Compound, Space group, Case, observed, Method, Remark, Result
CsLaP4O12, P21, -, -, hybrid DFT (HSE06), -, computed band gap 7.14 eV
rhombohedral Sb2Te3, -, structure relaxed with r2SCAN+rVV10, band gap = 0.3 eV (rhombohedral), G0W0@PBE, -, computed band gap 0.39 eV
orthorhombic GdAlO3, -, -, "static permittivity = 18 (perovskite, ceramic, at microwave frequency)", hybrid DFT (HSE06), -, low-frequency dielectric constant 18.7
TlAgTe2, "I-4m2, tetragonal", -, "a = 3.92, c = 15.22 Å (diffraction)", HSEsol, -, unit-cell edge length a 3.468 angstrom; cell length c 18.696 angstrom
gamma′-Ni3Al, -, -, "Debye temperature = 391 K (calorimetric, specific heat)", BEEF-vdW, -, longitudinal sound speed c_l 6.24 km/s; shear-wave speed 3.39 km/s; Debye characteristic temperature 489 K
γ-CuBr, -, -, "formation enthalpy = -105 kJ/mol (single crystal, 298.15 K)", revPBE+D3, -, ΔE_f -0.06 eV per atom
Pb4(BO3)2(SO4), P21/c, -, band gap = 4.03 eV (monoclinic), PBE0, -, computed direct band gap 5.06 eV
WAl4, "Cm, monoclinic", -, -, RPBE, -, ΔE_f -0.14 eV per atom
EuRu4Sb12, Im-3, -, -, r2SCAN+D4, -, ΔE_f -0.38 eV per atom
α-Co, "P63/mmc, hexagonal", -, volume = 11.07 Å³/atom (diffraction), r2SCAN+D4, -, cell volume per atom 10.5 Å3/atom
YAB (YAl3(BO3)4), -, -, -, "r2SCAN, Reuss's bound, as under hydrostatic pressure", -, compression modulus 197 GPa
rutile FeF2, P42/mnm, -, "ordered moment = 4 μB (for Fe, 23 K)", DFT (r2SCAN), -, site-resolved spin magnetic moment of Fe 3.40 μ_B
andradite (Ca3Fe2Si3O12), -, -, "formation enthalpy = -5761.6 kJ/mol (andradite, 298 K)", revPBE, -, ΔE_f -2.39 eV per atom
C15 GdRh2, -, -, saturation moment per atom = 2.27 μB (cubic Laves), hybrid DFT (HSE06), -, magnetization M 2.31 μB/atom
BaNd2Ti3O10, P21/m, -, -, r2SCANh, it relaxed far from the starting structure, unit-cell edge length a 7.676 angstrom; unit cell dimension b 7.602 angstrom; cell length c 14.448 angstrom; unit-cell angle β 97.58 deg
antifluorite K2S, -, -, -, r2SCAN0, -, computed direct band gap 4.37 eV
eulytite-type Bi4Ge3O12, -, -, a = 10.524 Å (diffraction), vdW-DF3-opt2, -, unit-cell edge length a 10.535 angstrom
hexagonal YAlO3, P63/mmc, -, "YAlO3 (perovskite, Pnma): formation enthalpy = -1813.4 kJ/mol (298 K)", DFT (r2SCAN), -, ΔE_f -3.52 eV per atom
corundum-type Mg4Ta2O9, "P-3c1, trigonal", -, -, PBE+D3, the highest polar mode's, zone-center TO phonon frequency 747 cm⁻¹
hausmannite (Mn3O4), -, -, formation enthalpy = -1387.8 kJ/mol (298 K), r2SCAN0, -, ΔE_f -2.14 eV per atom
tetragonal zircon BiVO4, I41/amd, -, -, DFT (r2SCAN), -, cohesive energy per atom 5.15 eV per atom
LiOH, "P4/nmm, tetragonal", -, volume = 9.08 Å³/atom (diffraction), HSE06+D3, -, cell volume per atom 8.2 Å3/atom
Dy-211 (BaDy2CuO5), -, -, -, r2SCAN0, 4f levels left out, computed direct band gap 5.26 eV
Pb5Ge3O11, "P3, trigonal", -, "bulk modulus = 39.44 GPa (trigonal, single crystal, 298 K, Hill average of single-crystal constants, adiabatic, resonance)", r2SCAN0, -, compression modulus 37 GPa
PrPt, "Pnma, orthorhombic", -, -, vdW-DF2, -, unit-cell edge length a 7.682 angstrom; unit cell dimension b 4.751 angstrom; cell length c 5.966 angstrom
KSb5S8, "Pc, monoclinic", -, -, optB86b-vdW, -, ΔE_f -0.46 eV per atom
AlSb, F-43m, on the r2SCAN+rVV10 structure, "band gap = 1.63 eV (300 K, bulk)", DD-r2SCANH with spin-orbit coupling, -, computed band gap 1.68 eV
EuIrGe3, I4mm, -, "saturation moment per atom = 1.4 μB (single crystal, in a saturating field, high-field magnetization)", vdW-DF3-opt2, in its own antiferromagnetic order, magnetization M 0.00 μB/atom
Ba3MgTa2O9, P-3m1, -, "static permittivity = 25.2 (perovskite, ceramic, microwave frequency, reverse microemulsion route)", DFT (PBE), -, low-frequency dielectric constant 34.9
monoclinic KClO3, "P21/m, monoclinic", -, "formation enthalpy = -93.5 kcal/mol (monoclinic, 298 K)", "MACE-MPA-0 (a learned potential that was trained on PBE), at its own relaxed structure and not DFT's", -, ΔE_f -0.68 eV per atom
K2AgIn3Se6, "C2/c, monoclinic", structure relaxed with r2SCAN+rVV10, -, B3LYP, -, computed band gap 2.38 eV
L12 Cu3Au, Pm-3m, -, volume = 13.08 Å³/atom (diffraction), r2SCANh, -, cell volume per atom 13.0 Å3/atom